GGA-PBEsol run on TaVS5 (I4mm) finished: V/N = 31.1 Å^3/atom
MACE-MPA-0+D3(BJ) (machine-learned potential) run on InGa2As3 (C2221) finished: V/N = 24.8 Å^3/atom
GGA-PBE run on calcium iridate (CaIrO3) (I4/mcm) finished: V/N = 12.0 Å^3/atom; vs expt.: CaIrO3 (Cmcm): volume = 11.31 Å³/atom (293 K, diffraction)
GFN1-xTB (tight binding) run on zincblende boron phosphide (F-43m) finished: V/N = 12.0 Å^3/atom; vs expt.: volume = 11.77 Å³/atom (diffraction)
GGA-PBEsol run on AgAlSeS (I212121) finished: V/N = 22.3 Å^3/atom
r²SCAN run on VMo3N4 (P-3m1), -1% biaxial strain in the (0001) plane finished: V/N = 9.6 Å^3/atom
PET-MAD-S 1.6 (machine-learned potential) run on ordered YSc0.5In0.5N2 (C2/m) finished: V/N = 13.3 Å^3/atom
PBE+D3(BJ) run on MoVS4 (P-6m2), -2.4% equibiaxial strain in (0001) finished: V/N = 16.2 Å^3/atom
vdW-DF-cx run on titanium tetrachloride (TiCl4) (P2/c) finished: V/N = 24.7 Å^3/atom; vs expt.: TiCl4 (P21/c): volume = 29.62 Å³/atom (150 K, diffraction)
GGA-PBEsol run on In4Sb3P (P-43m), +1.5% uniaxial strain along [110] finished: V/N = 32.7 Å^3/atom
SevenNet-l3i5 (machine-learned potential) run on ordered Ge0.25Si0.75 (R3m), +1.5% equibiaxial strain in (0001) finished: V/N = 21.6 Å^3/atom
rSCAN run on rocksalt yttrium arsenide finished: V/N = 24.6 Å^3/atom; vs expt.: volume = 24.21 Å³/atom (diffraction)
GGA-PBE run on CoAsP (P21) finished: V/N = 14.4 Å^3/atom
GGA-PBE run on ordered Ba0.5Sr0.5TiO3 (Cm) finished: V/N = 12.9 Å^3/atom
DFT-LDA run on K2PtSeS (Pmmm), -1.6% equibiaxial strain in (001) finished: V/N = 23.4 Å^3/atom
GGA-PBEsol run on MoPt2-type VPt2 (Immm) finished: V/N = 14.2 Å^3/atom; vs expt.: volume = 14.39 Å³/atom (diffraction)
revPBE run on Zr (Fm-3m) finished: V/N = 23.6 Å^3/atom; vs expt.: Zr (Im-3m): volume = 23.72 Å³/atom (diffraction)
PET-MAD-S 1.6 (machine-learned potential) run on Ta2GaC MAX phase (P63/mmc), +1% uniaxial strain along [0001] finished: V/N = 14.2 Å^3/atom
PET-OMat-S (machine-learned potential) run on LaMn4Zn8 (I4/mmm) finished: V/N = 15.0 Å^3/atom
GGA-PBEsol run on LaYSc2O6 (P-3m1) finished: V/N = 14.0 Å^3/atom
GGA-PBEsol run on CoNi2Ag3 (Cm) finished: V/N = 13.8 Å^3/atom
GGA-PBEsol run on ordered Ga1.5Al0.5O3 (Cm), ε_[001] = -1.5%, uniaxial finished: V/N = 10.3 Å^3/atom
GGA-PBE run on β-tin finished: V/N = 29.2 Å^3/atom; vs expt.: volume = 27.06 Å³/atom (298 K, diffraction)
GGA-PBEsol run on MnCdTe2 (R3m) (remark: not the ground state) finished: V/N = 32.3 Å^3/atom
Stillinger-Weber (force field) run on Cd2ZnSSe2 (Cm), -1% biaxial strain in the (100) plane finished: V/N = 24.6 Å^3/atom
GGA-PBEsol run on HfSnSi2O8 (I-4m2) finished: V/N = 10.7 Å^3/atom
MACE-MPA-0 (machine-learned potential) run on Cu2SiO4 (I41/amd), ε_[001] = +1.5%, uniaxial (remark: doubtful: it relaxed to a cell whose proportions differ from the given one's by over 8%) finished: V/N = 11.8 Å^3/atom
PET-OMat-S (machine-learned potential) run on FeV2NbO8 (C2/m) (remark: not the ground state) finished: V/N = 11.0 Å^3/atom
MACE-MPA-0 (machine-learned potential) run on LaPd2Al3 (P6/mmm) finished: V/N = 19.0 Å^3/atom; vs expt.: volume = 18.51 Å³/atom (diffraction)
GGA-PBE run on La4N2O3 (Pnnm) finished: V/N = 17.7 Å^3/atom
MACE-MPA-0 (machine-learned potential) run on Ta3W2Ru5 (P4/mmm) finished: V/N = 15.6 Å^3/atom
GGA-PBEsol run on Zn3HgTe4 (Amm2), Ima2 order finished: V/N = 29.5 Å^3/atom